First-principles data

Ti3HfO [Pm-3m]; HSE06 hybrid DFT (remark: without LO-TO splitting); top zone-centre optical mode: 490 cm-1
Sn2N2BrI [Pmm2]; rev-vdW-DF2 (remark: doubtful; without LO-TO splitting); top zone-centre optical mode: 713 cm-1
AlZn2AgTe4 [I-42m]; DFT (PBEsol) (remark: without LO-TO splitting); top zone-centre optical mode: 309 cm-1
Fe4Sr2GeP3 [Amm2]; PET-OMat-S (machine-learned potential) (remark: without LO-TO splitting); top zone-centre optical mode: 406 cm-1
Sn2PtS6, sheet; DFT (PBEsol) (remark: without LO-TO splitting); top zone-centre optical mode: 340 cm-1
scandium niobate [Cmmm], +1.6% axial strain in the [100] direction; DFT (PBEsol) (remark: without LO-TO splitting); top zone-centre optical mode: 775 cm-1
GaNi2V [P2_1/m]; SevenNet-l3i5 (machine-learned potential) (remark: without LO-TO splitting); top zone-centre optical mode: 265 cm-1
CuCo [P-3m1]; DFT (PBEsol) (remark: without LO-TO splitting); top zone-centre optical mode: 280 cm-1
Au3Mo [I4/mmm]; SevenNet-0 (machine-learned potential) (remark: without LO-TO splitting); top zone-centre optical mode: 129 cm-1
NbTi3P2 [I4mm]; PET-OMat-S (machine-learned potential) (remark: without LO-TO splitting); top zone-centre optical mode: 400 cm-1
Pb2SnZn3As3Sb3 [Cm]; DFT (PBEsol) (remark: without LO-TO splitting); top zone-centre optical mode: 217 cm-1
Mo3W2Ta4 [P-3m1]; EAM (force field) (remark: without LO-TO splitting); top zone-centre optical mode: 216 cm-1
C12H14MnN4O14 [P-1], under 1 GPa pressure; rVV10 (remark: doubtful; without LO-TO splitting); top zone-centre optical mode: 3545 cm-1
Al3MoTi2 [Cmmm]; EAM (force field) (remark: without LO-TO splitting); top zone-centre optical mode: 279 cm-1
AlPt8 [I4/mmm]; MEAM (force field) (remark: without LO-TO splitting); top zone-centre optical mode: 310 cm-1
InLaSrO4 [I4mm]; MACE-MPA-0 (machine-learned potential) (remark: without LO-TO splitting); top zone-centre optical mode: 666 cm-1
Zr4HfC4P [I4/mmm]; SevenNet-l3i5 (machine-learned potential) (remark: without LO-TO splitting); top zone-centre optical mode: 605 cm-1
Cr5Mn [Cmmm]; PET-OMat-S (machine-learned potential) (remark: without LO-TO splitting); top zone-centre optical mode: 314 cm-1
Ba2Bi2O7 [Imma]; MACE-MPA-0 (machine-learned potential) (remark: without LO-TO splitting); top zone-centre optical mode: 596 cm-1
SrPd3B [Imma]; MACE-MPA-0 (machine-learned potential) (remark: without LO-TO splitting); top zone-centre optical mode: 423 cm-1
ZrVS4 [I-4]; PET-OMat-S (machine-learned potential) (remark: without LO-TO splitting); top zone-centre optical mode: 400 cm-1
NiPt6Mn [P4/mmm]; DFT (PBEsol) (remark: without LO-TO splitting); top zone-centre optical mode: 219 cm-1
scandia [R-3]; DFT (PBEsol) (remark: without LO-TO splitting); top zone-centre optical mode: 647 cm-1; vs expt.: Sc2O3 (Ia-3): highest zone-centre phonon = 669 cm⁻¹ (powder, Raman)
C28H12F4N4O2S2 [P-1], at 3 GPa; r²SCAN+D3(BJ) (remark: without LO-TO splitting); top zone-centre optical mode: 3231 cm-1